DFT results

Formula, Symmetry, System, Functional, Result, experimental value
WRe, "P2_1/m, #11", -, r2SCAN, shear modulus 160 GPa; Young's modulus 416 GPa, -
Cs2Mg2Mo3O12, "P2_13, #198", -, r2SCAN, volume 17 Å³/atom, -
NaCa4Ag2Te6, "P-3m1, #164", -, r2SCAN, shear modulus 14 GPa; Young's modulus 38 GPa, -
Tl2CuVSe4, "Pmn2_1, #31", -, r2SCAN+rVV10, net magnetic moment 0.0 μB/atom, -
(10-12)-oriented BaPd surface, "P6_3/mmc, #194", -, PBEsol, work function 2.5 eV, -
MgHgTe2, I-42d, element: Te, "r2SCAN, initial state alone", mean initial-state estimate of the Te 3d5/2 binding energy 570.96 eV; range of the initial-state estimates of Te 3d5/2 over the sites 0.00 eV, -
Tl2Zn3F8, C2/m, -, r2SCAN, net magnetic moment 0.0 μB/atom, -
Sr4Ru7P8, P42/mmc, "(001) surface, slab: large", RPBE, adsorption energy of H by RPBE 0.23 eV; adsorption energy of CH3 by RPBE 0.94 eV; adsorption energy of H less that of CH3 by RPBE -0.70 eV, -
Sr3Ge2As4, "P-1, #2", -, r2SCAN, volume 27 Å³/atom, Sr3Ge2As4 (P21/c): volume = 27.21 Å³/atom (diffraction)
HgCd35Te24Se12, "P-4m2, #115", -, r2SCAN+rVV10, formation energy -0.5 eV/atom, -
KB4N4, "R-3m, #166", -, r2SCAN+rVV10, density 1.43 g/cm³; energy above competing phases 54 meV/atom; cohesive energy 6.23 eV/atom; states at Fermi level 0.10 per eV per atom, -
Hf13TaAs14, "P6_3, #173", -, r2SCAN, bulk modulus 137 GPa, -